crystal & space group & functional & result & experimental value \\
\hline
hexagonal La5Ge3 & P6_3/mcm, no. 193 & vdW-DF3-opt2 & volume 29.6 Å³ per atom & - \\
trigonal In3Pd2 & P-3m1, no. 164 & PBE0 & energy of formation -0.67 eV per atom & formation enthalpy -276.1 kJ/mol, or -0.5724 eV/atom (powder, 320 K, tin solution calorimetry) \\
hexagonal Lu5Si3 & P6_3/mcm, no. 193 & optB86b-vdW & volume 22.0 Å³ per atom & volume 22.35 Å³/atom (diffraction) \\
cubic rubidium hexaiodotellurate & - & r²SCAN+rVV10 & volume 43.1 Å³ per atom & - \\